Calculated properties

With PBE+D3(BJ), we obtain for trigonal P2PbSi [P3m1, trigonal] (+1.6% (0001) biaxial strain) a volume per atom of 26.1 Å3/atom. Calculations on monoclinic Ag4CuNiSn2 [Pm, monoclinic] (-3.6% (001) biaxial strain) with MACE-MPA-0 (machine-learned potential) yield a volume per atom of 17.4 Å3/atom. Calculations on trigonal Ga2PSb [P3m1, trigonal] with WC yield a volume per atom of 24.3 Å3/atom. Calculations on hexagonal AlBaPt [P-6m2, hexagonal] with DFT-PBEsol yield a volume per atom of 26.6 Å3/atom. Calculations on Si3C2Ge [P3m1] with DFT-PBE yield a volume per atom of 13.3 Å3/atom. Calculations on Mg2Zn5O7 [R3m] with MACE-MPA-0 (machine-learned potential) yield a volume per atom of 12.4 Å3/atom. Calculations on HfWAlC [P-6m2] (at 8 GPa) with DFT-PBEsol yield a volume per atom of 13.9 Å3/atom. With DFT-PBE, we obtain for monoclinic O4SiSn [P2_1, monoclinic] (+1.6% (100) biaxial strain) a volume per atom of 18.6 Å3/atom. Calculations on MnFePd3Ni3 [Pmmm] (at 3 GPa) with CHGNet 0.3.0 (machine-learned potential) yield a volume per atom of 12.8 Å3/atom. With SevenNet-l3i5 (machine-learned potential), we obtain for monoclinic CO8Si2Sn [C2, monoclinic] (external pressure of 6 GPa) a volume per atom of 11.2 Å3/atom. Calculations on TaNbN2 [P-6] (-1% biaxial strain in the (0001) plane) with DFT-PBEsol yield a volume per atom of 11.1 Å3/atom. Calculations on fluorite-type cobalt disilicide (-2.25% (111) biaxial strain) with DFT-PBE yield a volume per atom of 12.6 Å3/atom. Experiment gives unstrained CoSi2 (Fm-3m) a volume of 12.87 Å³/atom (diffraction). With DFT-PBEsol, we obtain for face-centered tetragonal indium a volume per atom of 25.6 Å3/atom. In the lab, it shows a volume of 26.02 Å³/atom (diffraction). Calculations on C15 Ir2Sc (+1.6% (110) biaxial strain) with DFT-PBEsol yield a volume per atom of 16.7 Å3/atom. Measurements on unstrained Ir2Sc (Fd-3m) find a volume of 16.53 Å³/atom (diffraction). Calculations on B2NP [P-4m2] with DFT-PBE yield a volume per atom of 8.8 Å3/atom. Calculations on hexagonal K2OSe [P6_3mc, hexagonal] (uniaxially strained by +1.6% along [0001]) with PET-OMat-S (machine-learned potential) yield a volume per atom of 27.3 Å3/atom. With PET-OMat-S (machine-learned potential), we obtain for rhombohedral BiCuTe2 [R3m, rhombohedral] a volume per atom of 33.4 Å3/atom. With DFT-PBEsol, we obtain for monoclinic NiPt2Si4Ti [Pm, monoclinic] (-2% (010) biaxial strain) a volume per atom of 14.2 Å3/atom. Calculations on rhombohedral In3O6Sc [R3, rhombohedral] with DFT-PBE yield a volume per atom of 13.0 Å3/atom. Calculations on cubic CaY [Pm-3m, cubic] (uniaxially strained by -2% along [110]) with PET-MAD-S 1.6 (machine-learned potential) yield a volume per atom of 36.3 Å3/atom. With SevenNet-l3i5+D3(BJ) (machine-learned potential), we obtain for Ba2PbSnF8 [P4mm] a volume per atom of 17.8 Å3/atom. With PW91, we obtain for monoclinic GePd4Si3 [Pm, monoclinic] a volume per atom of 15.6 Å3/atom. With GFN1-xTB (tight binding), we obtain for orthorhombic GaInN2 [Pmc2_1, orthorhombic] (uniaxially strained by +0.75% along [010]) a volume per atom of 14.9 Å3/atom. Calculations on tetragonal N5Ta8 [P4/mmm, tetragonal] with DFT-PBEsol yield a volume per atom of 12.4 Å3/atom. With PBE+D4, we obtain for orthorhombic GaK2NaP2 [Ibam, orthorhombic] (uniaxially strained by +1.5% along [010]) a volume per atom of 25.4 Å3/atom. When unstrained GaK2NaP2 (Ibam) is measured, the volume is 25.56 Å³/atom (diffraction). Calculations on orthorhombic C3HfTa2 [Immm, orthorhombic] with SevenNet-l3i5 (machine-learned potential) yield a volume per atom of 11.6 Å3/atom. Calculations on orthorhombic Si6Ta2W [C222, orthorhombic] with DFT (r2SCAN) yield a volume per atom of 14.1 Å3/atom. Calculations on CdZn2 [P6/mmm] with DFT (r2SCAN) yield a volume per atom of 17.4 Å3/atom. With DFT (LDA), we obtain for tetragonal tin dioxide [P4_2/nmc, tetragonal] a volume per atom of 11.3 Å3/atom. As measured, SnO2 (P42/mnm) has a volume of 11.91 Å³/atom (diffraction). With DFT (LDA), we obtain for tetragonal CrFe2Ga4Ge4W [I-42m, tetragonal] a volume per atom of 14.7 Å3/atom. Calculations on ReO3-type aluminum fluoride (+2% (001) biaxial strain) with r²SCAN+D3(BJ) yield a volume per atom of 12.2 Å3/atom. When unstrained AlF3 (R-3c) is measured, the volume is 10.92 Å³/atom (diffraction). With DFT-PBE, we obtain for orthorhombic Cd2HgS2Se [Imm2, orthorhombic] a volume per atom of 27.6 Å3/atom.